First-principles data

## Ag2 Hg1 O4 (I4_1/a, tetragonal)
DFT (r2SCAN) results
remark: doubtful
hole mass (harmonic mean over directions): 2.759 m_e

## ordered GaSe0.75S0.25 (Cm, monoclinic)
r2SCAN+D3(BJ) results
hole mass (harmonic mean over directions): 0.360 m_e

## F6 Mn2 Sn1 (P-31m, trigonal)
r2SCAN+rVV10 results
remark: doubtful
hole mass (harmonic mean over directions): 2.649 m_e

## F1 H2 K3 (Immm, orthorhombic)
PBEsol+D3(BJ) results
hole mass (harmonic mean over directions): 1.667 m_e

## Ba3 Bi2 S8 (P-3m1, trigonal)
MS1 results
hole mass (harmonic mean over directions): 2.186 m_e

## O8 Sr6 Zr1 (Fm-3m, cubic)
DFT-PBEsol results
remark: doubtful
hole mass (harmonic mean over directions): 1.271 m_e

## Cd1 Cu2 S4 Si1 (I-42m, tetragonal)
DFT-PBEsol results
hole mass (harmonic mean over directions): 0.491 m_e
shear modulus (Hill average): 30.98 GPa
Young's modulus (Hill average): 82.95 GPa
elastic constant C11: 115.0 GPa
elastic constant C12: 77.51 GPa

## zinc diphosphide (Pna2_1, orthorhombic)
DFT (r2SCAN) results
remark: doubtful
hole mass (harmonic mean over directions): 0.411 m_e
measured: ZnP2 (P21/c): hole mass 4.27 m_e (along a, exciton reflectivity and transmission spectra)

## B1 Ge1 Na1 O4 (I-4, tetragonal)
mBEEF results
remark: doubtful
hole mass (harmonic mean over directions): 2.705 m_e

## Cl1 Cu1 Se1 Te1 (P2_1/c, monoclinic), 2D sheet, 2 layers
DFT (LDA) results
hole mass (harmonic mean over directions): 1.251 m_e

## As1 Ga3 In3 N1 P4 (P1, triclinic)
r2SCAN+D3(BJ)-ATM results
hole mass (harmonic mean over directions): 0.256 m_e
energy of mixing from In6NP4As and Ga6NP4As in the R3 structure: -12.76 meV/atom

## Al1 Bi4 Ga3 O12 (P2, monoclinic)
DFT-PBEsol results
hole mass (harmonic mean over directions): 1.340 m_e
energy of mixing from BiGaO3 and BiAlO3 in the Pcca structure: 1.581 meV/atom

## CdCl2 (R-3m), sheet, 3 layers
PBEsol+D3(BJ) results
remark: doubtful
hole mass (harmonic mean over directions): 4.948 m_e

## gallium antimonate (Pnc2, orthorhombic)
DFT (r2SCAN) results
remark: doubtful
hole mass (harmonic mean over directions): 1.727 m_e

## Hf1 Mn1 O4 (P2/c, monoclinic)
DFT (r2SCAN) results
remark: not the ground state
hole mass (harmonic mean over directions): 1.828 m_e
largest spin moment on one atom: 2.574 μB

## Hf1 S5 Se3 Sn3 (Pm, monoclinic)
SCAN+rVV10 results
remark: doubtful
hole mass (harmonic mean over directions): 0.433 m_e

## Br7 Nb3 S1 (P3m1, trigonal)
rVV10 results
hole mass (harmonic mean over directions): 3.598 m_e

## Ga5 N6 Sc1 (C2/m, monoclinic)
DFT-PBEsol results
hole mass (harmonic mean over directions): 0.602 m_e

## Ag1 As1 Na2 S4 (I-4, tetragonal)
DFT (r2SCAN) results
remark: doubtful: two programs disagree under PBEsol
hole mass (harmonic mean over directions): 1.247 m_e

## Ba1 Bi1 Li1 (P6_3/mmc, hexagonal)
mBEEF results
hole mass (harmonic mean over directions): 0.187 m_e

## RbK5P2 (P3m1)
OFR2 results
remark: doubtful: the gap is so narrow that the bands may be inverted
hole mass (harmonic mean over directions): 1.784 m_e

## LiBa4Bi3O12 (Im-3m)
TASK results
remark: doubtful
hole mass (harmonic mean over directions): 1.292 m_e

## Cu2 S3 Si1 (Imm2, orthorhombic)
DFT (LDA) results
remark: doubtful: the gap is so narrow that the bands may be inverted
hole mass (harmonic mean over directions): 1.150 m_e

## As2 O1 Se2 (C2/m, monoclinic)
HSE06+D3 results
remark: doubtful
hole mass (harmonic mean over directions): 0.595 m_e

## Al2 As4 Ba2 Mg1 (C2/m, monoclinic)
DFT (r2SCAN) results
hole mass (harmonic mean over directions): 0.504 m_e

## Be3 Mg3 Ni1 O8 (C2/m, monoclinic)
hybrid DFT (HSE06) results
remark: doubtful
hole mass (harmonic mean over directions): 1.558 m_e

## B2 Ga1 N3 (Amm2, orthorhombic)
rev-vdW-DF2 results
hole mass (harmonic mean over directions): 2.013 m_e

## Ag1 Cl3 Co1 (Cmc2_1, orthorhombic)
rVV10 results
remark: not the ground state
hole mass (harmonic mean over directions): 2.708 m_e
largest spin moment on one atom: 2.421 μB

## Ag1 Hg1 Li1 S3 Sn1 Te1 (P1, triclinic)
DFT (LDA) results
remark: doubtful: the gap is so narrow that the bands may be inverted
hole mass (harmonic mean over directions): 0.175 m_e

## bismuth sulfobromide (P2_1/m, monoclinic), 2D sheet, 1 layer
TASK results
hole mass (harmonic mean over directions): 1.161 m_e

## Mo3 S2 Se8 W2 (Cm, monoclinic)
optB88-vdW results
hole mass (harmonic mean over directions): 0.866 m_e

## Hf2 S4 Se2 Sn1 (Cm, monoclinic), 2D sheet, 1 layer
mTASK results
hole mass (harmonic mean over directions): 0.379 m_e